Formula, Symmetry, System, expt., Theory, Remark, Highest-frequency Γ mode without LO–TO splitting [cm^-1]
ZrNi₂P₂, "I4/mmm, no. 139", "+1% equibiaxial strain in (100), other strain components zero", -, DFT-PBEsol, without LO-TO splitting, 414
CdGa₂Se₄, "P4̄2m, no. 111", constrained to the MgGa₂Se₄ lattice, "unstrained CdGa2Se4 (I-4): highest zone-centre phonon 257 cm⁻¹ (single crystal, room-temperature Raman)", DFT (r2SCAN), without LO-TO splitting, 272
Sn₇Se₅Te₂, "R3̄m, no. 166", -, -, DFT-PBEsol, without LO-TO splitting, 153
ordered Hf₀.₅Zr₀.₅B₂, "Pmmm, no. 47", -, -, DFT-PBEsol, without LO-TO splitting, 813
BaTiMnP₂O, "Pmmm, no. 47", constrained to the BaTiMnAs₂O lattice, -, hybrid DFT (HSE06), doubtful; without LO-TO splitting, 511
BiInS₂, "R3m, no. 160", -, -, PET-OMat-S (machine-learned potential), without LO-TO splitting, 230
KYSSe, "R3m, no. 160", -, -, PBEsol+D3(BJ)+SOC, without LO-TO splitting, 265
GaS, "Pnnm, no. 58", -, "GaS (β, P63/mmc): highest zone-centre phonon 360.7 cm⁻¹ (298 K, A1g mode, Raman)", DFT (r2SCAN), without LO-TO splitting, 399
Rh2CuAl, Fm-3m, -, -, PET-OMat-S (machine-learned potential), without LO-TO splitting, 291
Zr₂MoAu, "Fm3̄m, no. 225", -, -, hybrid DFT (HSE06), without LO-TO splitting, 191
Ca₂Rh₂Zn, "Immm, no. 71", -, -, HISS, doubtful: it relaxed to a cell whose proportions differ from the given one's by over 8%; without LO-TO splitting, 241
NiAu₄In, "P4/mmm, no. 123", -, -, hybrid DFT (HSE06), without LO-TO splitting, 197
NiAlSb, "F4̄3m, no. 216", -, -, hybrid DFT (HSE06), without LO-TO splitting, 242
Rb₂K₃AgO₂Te, "Pmm2, no. 25", -, -, DFT-PBEsol, without LO-TO splitting, 538
ordered Mg₀.₅Zn₀.₅GeAs₂, "I4̄, no. 82", -, -, MACE-MPA-0 (machine-learned potential), without LO-TO splitting, 298
VRu2, Immm, -1.6% biaxial strain in the (100) plane, -, DFT-PBEsol, without LO-TO splitting, 246